{"compound": "rock-salt lithium bromide", "space_group": "Fm-3m, No. 225", "method": "HSE06+D3", "volume [Å³/atom]": 19.0, "measured": "volume 20.81 Å³/atom (diffraction)"}
{"compound": "tetragonal Sr-122 (SrFe2As2)", "space_group": "I4/mmm, No. 139", "method": "r2SCAN+rVV10", "remark": "without LO-TO splitting", "highest phonon wavenumber at q = 0 (without LO–TO splitting) [1/cm]": 262, "measured": "highest zone-centre phonon 264 cm⁻¹ (tetragonal ThCr2Si2 type, 300 K, polarized Raman scattering)"}
{"compound": "xenotime-type lutetium phosphate", "method": "PBE+D3", "K0 [GPa]": 152, "measured": "bulk modulus 169.3 GPa (Hill average of elastic constants measured by Brillouin scattering)"}
{"compound": "rhombohedral beryllium silicate (Be2SiO4)", "space_group": "R-3, No. 148", "method": "AM05", "computed direct gap Eg^dir [eV]": 6.01, "measured": "band gap 8.5 eV (single crystal, 300 K, estimate from VUV reflection and luminescence excitation spectra)"}
{"compound": "orthorhombic tetraindium tritelluride (In4Te3)", "space_group": "Pnnm, No. 58", "method": "vdW-DF3-opt2", "volume [Å³/atom]": 32.3, "measured": "volume 31.62 Å³/atom (diffraction)"}
{"compound": "B1 rubidium chloride", "method": "vdW-DF-cx", "volume [Å³/atom]": 35.8, "measured": "volume 35.60 Å³/atom (diffraction)"}
{"compound": "L21 InMnNi2", "method": "BEEF-vdW", "m_spin(Ni) [μB]": 0.35, "m_spin(Mn) [μB]": 3.69, "measured": "ordered moment 0.2 μB (for Ni, 50 K, neutron powder diffraction), ordered moment 3.7 μB (for Mn, 15 K, XMCD)"}
{"compound": "sphalerite-type cadmium selenide", "method": "optB86b-vdW", "elastic constant C33 [GPa]": 59.1, "elastic constant C44 [GPa]": 20.6, "elastic constant C66 [GPa]": 20.6}
{"compound": "orthorhombic tantalum(V) nitride", "method": "HSEsol", "remark": "the highest of several in any direction", "longitudinal-optical (LO) phonon frequency at the Brillouin zone center [1/cm]": 990}
{"compound": "TlAgSe2", "space_group": "P-31m", "method": "r2SCANh", "formation energy [eV atom⁻¹]": 0.07}
{"compound": "LiBa4Ta3O12", "space_group": "P63mc", "method": "r2SCANh", "computed band gap [eV]": 4.55}
{"compound": "orthorhombic Cd4P2I3", "space_group": "Pbca, No. 61", "method": "revTPSS", "cell length a [Å]": 12.620, "b-axis length [Å]": 13.023, "cell length c [Å]": 12.742, "measured": "a = 12.654, b = 12.89, c = 12.725 Å (diffraction, on the paper's own axes)"}
{"compound": "tetragonal gadolinium cuprate (Gd2CuO4)", "space_group": "I4/mmm, No. 139", "method": "r2SCAN+D4", "formation energy [eV atom⁻¹]": -2.92}
{"compound": "olivine-type beryllium aluminate", "method": "LAK", "G_iso [GPa]": 166, "polycrystalline elastic modulus E [GPa]": 403, "Poisson's ratio (polycrystalline average)": 0.215, "elastic constant C11 [GPa]": 448, "elastic constant C12 [GPa]": 124, "elastic constant C13 [GPa]": 106, "measured": "shear modulus 158.58 GPa (olivine, 298 K, Hill average from single-crystal constants, ultrasonic pulse), Young's modulus 446 GPa, Poisson's ratio 0.3"}
{"compound": "α-strontium metatantalate", "method": "optB88-vdW", "volume [Å³/atom]": 13.3, "measured": "volume 13.12 Å³/atom (diffraction)"}
{"compound": "tetragonal Au2Y", "space_group": "I4/mmm, No. 139", "method": "r²SCAN", "volume [Å³/atom]": 20.9}